Compound  Symmetry  Case  Theory  Remark  Result  experiment
zinc-blende gallium phosphide  F-43m, no. 216  -  PBEsol+D3(BJ)  without LO-TO splitting  top optical phonon 368 cm-1  highest zone-centre phonon 364.2 cm⁻¹ (far-infrared ellipsometry)
tungsten trisulfide  Pm-3m, no. 221  -  r²SCAN  doubtful: it includes the strain energy of another functional's geometry  energy relative to the P6/mmm structure 48.13 meV/atom  -
PdAu  R-3m, no. 166  biaxial ε∥ = +0.75%, (0001) plane  revPBE  -  volume 17.1 Å³/atom  -
InGa3P3Sb  Pmm2, no. 25  -  PW91  doubtful: it includes the strain energy of another functional's geometry  energy of formation -0.27 eV/atom  -